Simulation summary

crystal  symmetry  system  functional  remark  result  lab value
thulium copper arsenide (TmCuAs2)  P4/nmm  -  r²SCAN+D4  not the ground state  magnetic moment 0.42 μ_B/atom  -
tantalum molybdenum sulfide (TaMo3S8)  P-6m2  -  rev-vdW-DF2  -  a-axis lattice constant 3.208 Å; c-axis length 24.54 Å; calculated density 5.507 g/cm^3; ⟨dNN⟩ 2.426 Å  -
W3ZrS4Se4  P3m1  -  PBE+D3(BJ)  -  density of states N(E) averaged over approximately EF ± 0.4 eV 0.198 states/eV per atom  -
cubic CsSnBr3  Pm-3m  -  PBEsol  -  volume per atom 38.1 Å^3/atom  -
rutile TiO2  P4_2/mnm  -  PBE0  -  computed band gap 4.05 eV  band gap = 3.0 eV (rutile, bulk)
B31 NiSi  -  -  PBE  -  E_form -0.50 eV per atom  formation enthalpy = -86.3 kJ/mol
Ba3HfTi2O9  P4/mmm  +2% uniaxial strain along [001]  MACE-MPA-0 (machine-learned potential)  -  strain energy Es 3.786 meV/atom; uniaxial tensile stress (negative in compression) 4.309 GPa  -
BaYAgCuO5  P4mm  -0.5% biaxial strain in the (001) plane  PBE  -  relative change in the (001) interplanar spacing 0.651 %  -
InGaAl2As2Sb2  Pm  biaxial ε∥ = -1.2%, (001) plane  PBE  -  strain energy Es 2.814 meV/atom; average in-plane stress (σxx + σyy)/2 (tensile > 0) -1.314 GPa  -
CsCl-type BePd  -  -  PBE  -  calculated density 8.466 g/cm^3; ⟨dNN⟩ 2.450 Å; a-axis lattice constant 2.829 Å; average distance from the Be site to its 8 nearest neighbors 2.450 Å  density = 8.54 g/cm³ (X-ray density), a = 2.82 Å (CsCl type, 298 K)
H4NF  P6_3mc  under biaxial strain of +1% in the (0001) plane, other dimensions fixed  LDA  without LO-TO splitting  highest optical phonon frequency at Γ 3042 cm⁻¹  unstrained H4NF (P63mc): highest zone-centre phonon = 2876 cm⁻¹ (powder, Raman spectroscopy)
hexagonal GaN  -  biaxial ε∥ = +2.4%, (11-20) plane  PBEsol  without LO-TO splitting  highest optical phonon frequency at Γ 641 cm⁻¹  unstrained GaN (P63mc): highest zone-centre phonon = 692 cm⁻¹ (300 K, inelastic x-ray scattering)
InGe2SbTe5  P3m1  -  LDA  -  volume per atom 28.2 Å^3/atom  -
gallium aluminum arsenide (GaAl2As3)  Imm2  pressurized to 1.5 GPa  PBEsol  without LO-TO splitting  highest optical phonon frequency at Γ 364 cm⁻¹  -
Tl2IBr  P4/mmm  -  LDA  -  wavenumber of the lowest-lying optical phonon at the Brillouin zone centre (negative if imaginary) 10.03 cm⁻¹  -
La2MnN2Cl2  I4/mmm  -  PBE  -  volume per atom 18.6 Å^3/atom  -